GGA-PBEsol predicts that FeV2O6 [C2/m] has an energy of formation of -2.10 eV per atom. Measurements on FeV2O6 (phase not stated) find a formation enthalpy of -1899 kJ/mol (298 K).
PET-OMAD-S (machine-learned potential) predicts that TiNbN2 [P4/mmm] (-0.8% biaxial strain in the (001) plane) has an energy relative to the unstrained cell of 2.575 meV/atom and a mean in-plane stress, positive in tension of -5.265 GPa.
r2SCAN+D3(BJ) predicts that ScSbSeTe₂ [No. 11] has a mean electron mass of 0.65 electron masses.
PET-OMAD-S (machine-learned potential) predicts that Ge4TeSe3 [R3m] has a lowest optical phonon at the zone centre (negative if imaginary) of 55.78 cm⁻¹.
EAM (force field) gives Pt₂Cu₃ [No. 139] a volume of 12.9 Å³ per atom.
rVV10 predicts that Ge₂Ga₂Te₅ [No. 164] has a density of 5.961 g/cm³, a mean distance to the nearest neighbour of 2.884 Å, a lattice constant a of 4.198 Å, a lattice constant c of 16.84 Å and a mean distance from the Ga site to its 6 nearest neighbours of 2.979 Å.
CHGNet 0.3.0+D3(BJ) (machine-learned potential) gives Mg₂SSe [No. 156] (remark: without LO-TO splitting) a top optical phonon of 317 cm⁻¹.
PBE+U gives Gd₃Pd₄As₂P₂ [No. 47] a largest spin moment on one atom of 6.920 μB.
PBEsol+SOC predicts that TiWN₂ [No. 187] (+2% biaxial strain in the (0001) plane) has a mean Fermi velocity of 2.798 10⁵ m/s.
PET-MAD-S 1.6+D3(BJ) (machine-learned potential) predicts that In₃GaTeSe₃ [No. 156] has a volume of 29.6 Å³ per atom.
GFN1-xTB (tight binding) gives Si₂GeSn [No. 6] (+1.5% biaxial strain in the (010) plane) an energy relative to the unstrained cell of 3.722 meV/atom and a mean in-plane stress, positive in tension of 1.636 GPa.
DFT-LDA gives GaSb [No. 123] (on the lattice of AlSb) a density of states within about 0.2 eV of the Fermi level of 0.518 states/eV per atom and a mean Fermi velocity of 12.88 10⁵ m/s.
r²SCAN gives Ag₃Ga [No. 221] a lowest optical phonon at the zone centre (negative if imaginary) of 84.70 cm⁻¹.
PET-OMat-S (machine-learned potential) gives LaYTa₂S₈ [No. 8] a lowest optical phonon at the zone centre (negative if imaginary) of -64.19 cm⁻¹.
GGA-PBEsol gives GaAlAs₂ [No. 156] (P3m1 order with 33% unlike pairs) a theoretical band gap of 0.81 eV.
GGA-PBE predicts that α-Ga₂O₃ (at 3 GPa) has a lattice constant a of 5.034 Å, a lattice constant c of 13.54 Å, a density of 6.288 g/cm³, a mean distance to the nearest neighbour of 1.941 Å, a shortest distance from Ga to its first shell of neighbours of 1.941 Å and a longest distance from Ga to its first shell of neighbours of 2.094 Å. Measurements on Ga2O3 (alpha, R-3c) at ambient pressure find a density of 6.44 g/cm³. Measurements on Ga2O3 (α (corundum type), R-3c) at ambient pressure find a = 4.979, c = 13.429 Å (297 K, X-ray diffraction).
r²SCAN predicts that TiNbGe₄ [No. 22] has a density of states within about 0.2 eV of the Fermi level of 0.340 states/eV per atom.
MACE-MPA-0 (machine-learned potential) predicts that Co3Cu3Sn2 [R-3m] has a shear modulus (Hill average) of 33.24 GPa, a Young's modulus (Hill average) of 92.84 GPa, an elastic constant C11 of 241.7 GPa, an elastic constant C12 of 106.0 GPa, an elastic constant C13 of 93.09 GPa and an elastic constant C33 of 278.1 GPa.
GGA-PBEsol predicts that AlBN2 [R3m] (-1% biaxial strain in the (0001) plane) (remark: without LO-TO splitting) has a top optical phonon of 1025 cm⁻¹.
PET-OMat-S (machine-learned potential) gives K₂MnCoF₆ [No. 123] (+2.4% uniaxial strain along [100]) (remark: not the ground state) an energy relative to the unstrained cell of 2.288 meV/atom and a uniaxial stress, positive in tension of 2.001 GPa.
GGA-PBE predicts that MgCuN [No. 216] has an energy of formation of 0.02 eV per atom.
DFT-LDA predicts that PdIn₂ [No. 71] has an energy of formation of -0.29 eV per atom.
GW (G0W0 from PBE) predicts that Ba2YTaO6 [Fm-3m] has a theoretical band gap of 4.89 eV. Measurements on it find a band gap of 4.6 eV (powder, diffuse reflectance).
r2SCAN+rVV10 gives HgFeAl₄S₈ [No. 216] a net moment of 0.29 μB per atom.
HSE06@PBE gives Mg₃Zn₅S₄Se₄ [No. 6] (-0.75% uniaxial strain along [010]) a theoretical band gap of 2.91 eV.
r²SCAN gives Ni₃Sn₂Bi₂ [No. 8] (+2% uniaxial strain along [100]) a density of states within about 0.2 eV of the Fermi level of 0.494 states/eV per atom.
SevenNet-0 (machine-learned potential) predicts that Cu₂ScGaO₄ [No. 164] has a shear modulus (Hill average) of 37.61 GPa, a Young's modulus (Hill average) of 103.3 GPa, an elastic constant C11 of 178.6 GPa, an elastic constant C12 of 82.15 GPa, an elastic constant C13 of 97.85 GPa and an elastic constant C33 of 393.4 GPa.
PET-MAD-S 1.6+D3(BJ) (machine-learned potential) gives cubic ZnSe a volume of 22.3 Å³ per atom. In the lab, it shows a volume of 22.55 Å³/atom (diffraction).
GGA-PBE predicts that CuO [No. 131] (+1.5% shear strain between [110] and [001]) has a mean distance to the nearest neighbour of 1.956 Å, a shortest distance from Cu to its first shell of neighbours of 1.956 Å and a longest distance from Cu to its first shell of neighbours of 1.960 Å.
r2SCAN+rVV10 gives hexagonal graphite (C) (+2% biaxial strain in the (0001) plane) a lattice constant a of 2.505 Å, a lattice constant c of 6.694 Å, a density of 2.194 g/cm³, a mean distance to the nearest neighbour of 1.446 Å, a shortest distance from C to its first shell of neighbours of 1.446 Å and a longest distance from C to its first shell of neighbours of 1.446 Å. In experiments on unstrained C (graphite, P63/mmc), a = 2.46, c = 6.7 Å (300 K). In experiments on unstrained C (hexagonal diamond (lonsdaleite, 2H), P63/mmc), the density is 3.52 g/cm³ (theoretical density from lattice constants).
GGA-PBE predicts that fluorite-type CoSi₂ [No. 225] (remark: without LO-TO splitting) has a top optical phonon of 332 cm⁻¹.
TASK predicts that Sn₂SSe [No. 11] (remark: doubtful) has a mean electron mass of 0.26 electron masses.